formula & space group & system & measured & functional & remark & result \\
\hline
ordered NaSn0.5Ge0.5Cl3 & R3, rhombohedral & - & - & DFT (PBEsol) & - & density 2.703 g/cm³; mean distance to the nearest neighbour 2.579 Å; lattice constant a 7.154 Å; mean distance from the Cl site to its 4 nearest neighbours 2.812 Å \\
Zr2Mo & P-3m1 & on the lattice of Ta2Mo & - & DFT-LDA & - & density of states within about 0.2 eV of the Fermi level 1.283 states/eV per atom \\
ZnAg6Al & P-6m2, hexagonal & - & - & DFT-LDA & - & density of states within about 0.2 eV of the Fermi level 0.319 states/eV per atom \\
SrRu2P2 & I4/mmm, tetragonal & - & a = 4.033, c = 11.135 Å (diffraction) & r2SCAN meta-GGA & - & density 6.341 g/cm³; mean distance to the nearest neighbour 2.512 Å; lattice constant a 4.030 Å; lattice constant c 11.34 Å; mean distance from the Ru site to its 4 nearest neighbours 2.310 Å \\
GePTe3 & R-3, rhombohedral & - & - & r2SCAN+D3(BJ) & doubtful: it relaxed to a cell whose proportions differ from the given one's by over 8% & lowest optical phonon at the zone centre (negative if imaginary) 31.50 cm⁻¹ \\
SnSiC & P-3m1, trigonal & [1-100] axis strained by +3%, remaining dimensions unchanged & - & r2SCAN meta-GGA & - & mean distance to the nearest neighbour 2.045 Å; shortest distance from C to its first shell of neighbours 1.558 Å; longest distance from C to its first shell of neighbours 1.558 Å \\
ordered Mg0.25Zn0.25Cd0.5Te & Pm, monoclinic & - & - & r2SCAN+D4 & - & static dielectric constant 9.5 \\
Al2HfN2 & R-3m, rhombohedral & in the unit cell of Sc2HfN2 & - & HSE06+D3(BJ) & - & calculated band gap 0.00 eV \\